Calculated properties

## monoclinic C2H8N4O3 [P2_1/c], at 2 GPa
rVV10 results
cell volume per atom: 7.9 Å³ per atom
observed: C2H8N4O3 (P21/c) at ambient pressure: volume = 8.65 Å³/atom (293 K, diffraction)

## monoclinic MnFeS3 [P2_1/m]
PET-OMat-S (machine-learned potential) results
cell volume per atom: 15.4 Å³ per atom